DFT results

Bi3ScO6 (R-3)
functional: r²SCAN
electronic permittivity: 5.44
lowest optical vibration: 51 cm⁻¹
highest vibration at Γ, with the longitudinal shift: 634 cm⁻¹
largest principal refractive index: 2.37
largest principal Born charge of Sc: 5.23 e

Th<sub>2</sub>PPo (R-3m)
functional: GGA-PBEsol
theoretical band gap: 0.00 eV

Rb<sub>2</sub>LiSeI (P4/nmm)
functional: r²SCAN
net magnetic moment: 0.00 μB/atom

La<sub>2</sub>Ti<sub>3</sub>O<sub>9</sub> (P-3c1)
functional: r2SCAN, of the electrons alone, at long wavelengths
refractive index: 2.433
birefringence: 0.065

PtAuPbBi (P3m1)
functional: r²SCAN
phonon-limited resistivity at 300 K along the best direction: 14.58 μΩ cm
ratio of the highest to the lowest resistivity by direction: 1.70
phonon-limited resistivity at 77 K by Ziman's formula in r2SCAN: 3.88 μΩ cm
rise of the phonon-limited resistivity with temperature at 300 K in r2SCAN: 0.34 % per K
Drude lifetime of the electrons at 300 K in r2SCAN: 7.0 fs
plasma energy in r2SCAN: 6.43 eV

BaSiN<sub>2</sub> (I-42d)
functional: r²SCAN
volume: 14.4 Å³/atom
experimental value: BaSiN2 (Cmce): volume = 15.09 Å³/atom (150 K, diffraction)

BiI<sub>2</sub>Br (C2/m)
functional: HSE
theoretical least direct gap: 2.21 eV

NaMo6S8 (R-3), no spin
functional: r²SCAN
volume: 18.6 Å³/atom